DFT results

At the HSE06 hybrid DFT level, LaLuO3 (P3m1) (+0.8% biaxial strain in the (0001) plane) shows a theoretical direct band gap of 6.050 eV. Experimentally, unstrained LaLuO3 (perovskite, Pnma) has an optical gap of 5.6 eV.

According to DFT-LDA, monoclinic Hf₂SSe₂Te (Cm) (under uniaxial strain of +2.4% in the [001] direction, other dimensions fixed) (remark: doubtful) has a D(E) averaged from about 0.4 eV below to about 0.4 eV above E_F of 0.151 states/eV per atom.

According to PBE+D3(BJ), W3MoS8 (Pmm2) (+0.8% biaxial strain in the (010) plane) has a largest W–ligand distance in the first coordination shell of 2.413 Å and a strain component in the direction normal to (010) of -0.256 %.

According to rVV10, rhombohedral Hf₄N₅V (R3̄m) has a D(E) averaged from about 0.2 eV below to about 0.2 eV above E_F of 0.416 states/eV per atom.

According to PET-OMAD-S+D3(BJ) (machine-learned potential), orthorhombic B₃Ga₂P₅ (Imm2) ([001] axis strained uniaxially by +1.2%) has a V/N of 14 A^3/atom.

According to r2SCAN meta-GGA, monoclinic K₂O₉Ti₃V (C2/m) has a largest atomic spin magnetic moment of 1.000 Bohr magnetons.

According to PET-OMat-S (machine-learned potential), rhombohedral Al₂N₅Sc₃ (R3̄m) (biaxial ε_∥ = -4.5%, (0001) plane) has a V/N of 10 A^3/atom.

According to PBE0, SnSe (P63mc) has a theoretical bandgap of 1.8 eV. In experiments on SnSe (orthorhombic alpha-SnSe, Pnma), the band gap is 0.96 eV (single crystal, 300 K).

According to DFT (PBE), Li2Co3SbO8 (R-3m) has a ρ of 5.190 g/cm³, an avg. NN distance r_NN of 1.947 Å, a lattice parameter along the a axis of 5.789 Å, a cell length c of 14.57 Å and an average nearest-neighbor distance at the 6-coordinate Sb site of 2.030 Å.

According to DFT-LDA, rock-salt NY has a V/N of 14 A^3/atom. As measured, it has a volume of 14.65 Å³/atom (diffraction).

At the DFT (PBEsol) level, monoclinic S₃SeZn₄ (Pm) shows a frequency of the lowest Γ-point optical mode (negative values denote imaginary frequencies) of 56.23 cm⁻¹, a mean clamped-ion dielectric constant of 6.331 and a long-wavelength refractive index n_∞ averaged over polarisation directions of 2.516.

At the DFT (PBE) level, matlockite-type BaClF (P4/nmm) (remark: without LO-TO splitting) shows a top zone-centre optical mode of 269 cm⁻¹.

At the r2SCAN meta-GGA level, HfSnSi2O8 (P2) shows an electron band mass of 0.49 m_0.

According to DFT (PBE), tetragonal LaNaO₆Ru₂ (P4/mmm) has an E_f of -1.7 eV atom⁻¹.

According to r2SCAN meta-GGA, orthorhombic BaF₅V (Pmma) has a magnetic moment per atom of 0.3 Bohr magnetons per atom.

At the PET-OMat-S (machine-learned potential) level, tetragonal CdMgP₄Sn₂ (I4̄) (biaxial ε_∥ = +1%, (001) plane) shows an energy relative to the unstrained structure of 1.176 meV per atom and an average of the two in-plane principal stresses (tension taken as positive) of 0.720 GPa.

At the DFT (PBEsol) level, PbSiGe2 (P3m1) (on the lattice of SnSiGe2) shows a D(E) averaged from about 0.2 eV below to about 0.2 eV above E_F of 0.146 states/eV per atom.

At the DFT (PBE) level, orthorhombic AgCuNa₂O₄ (Amm2) (biaxial ε_∥ = +1.5%, (100) plane) shows an energy relative to the unstrained structure of 1.387 meV per atom and an average of the two in-plane principal stresses (tension taken as positive) of 1.223 GPa.

According to MACE-MPA-0 (machine-learned potential), LaLiTi2O6 (P4/mmm) has a B_0 of 190 GPa.

At the PET-MAD-S 1.6 (machine-learned potential) level, monoclinic B₃In₂N₅ (C2) shows a frequency of the lowest Γ-point optical mode (negative values denote imaginary frequencies) of 101.6 cm⁻¹.

According to DFT (PBEsol), orthorhombic Cr₃Fe₃Ge₂ (Amm2) has a ρ of 8.378 g/cm³, an avg. NN distance r_NN of 2.474 Å, a lattice parameter along the a axis of 4.139 Å, a unit cell dimension b of 5.020 Å, a cell length c of 8.944 Å and an average nearest-neighbor distance at the 12-coordinate Ge site of 2.556 Å.

According to DFT (PBEsol), Ag3AsS3 (R3c) (-3% uniaxial strain along [0001]) has a mean transverse normal strain of 1.011 %.

At the PBE+rVV10L level, a sheet of GeGaSbTe4 (remark: doubtful: the gap is so narrow that the bands may be crossed or inverted) shows a theoretical bandgap of 0.0 eV.

At the DFT (PBE) level, a 2D form of BiGeInTe₄ shows a theoretical bandgap of 0.0 eV.